crystal & space group & case & experiment & functional & cell volume per atom [A^3/atom] \\
\hline
CH$_{3}$Cl & P2$_{1}$/c, No. 14 & P = 4 GPa & - & HSE06+D3(BJ) & 9.5 \\
Mo1 Nb5 Si2 & P$\bar{4}$m2, No. 115 & - & - & DFT-PBEsol & 15.8 \\
Al3 Ga1 P2 Sb2 & Cm, No. 8 & +1% (001) biaxial strain & - & DFT-r2SCAN & 24.9 \\
Rb2KCu3Bi2 & R-3m & - & - & DFT-PBEsol & 30.4 \\
kyanite (Al$_{2}$SiO$_{5}$) & - & +3% [010] uniaxial strain & unstrained Al2SiO5 (P-1): volume 9.19 Å³/atom (diffraction) & DFT-PBEsol & 9.4 \\
Co4 Mg1 Zn3 & P4/mmm, No. 123 & - & - & optB86b-vdW & 12.3 \\
Ag1 Cd2 Y3 & P$\bar{3}$m1, No. 164 & - & - & DFT-PBEsol & 24.3 \\
Mg3 Pb2 S4 Se1 & R3m, No. 160 & - & - & DFT-PBEsol & 27.2 \\
Al1 Ga1 S2 & Cm, No. 8 & - & - & rVV10 & 22.4 \\
As1 Br5 Sr4 & C2/m, No. 12 & - & - & DFT-r2SCAN & 36.6 \\
Zr3Pt2S7Se3 & P3m1 & - & - & r2SCAN+D3(BJ) & 21.8 \\
Ga2 Lu2 N7 Sc3 & I4mm, No. 107 & - & - & MACE-MPA-0 (machine-learned potential) & 11.7 \\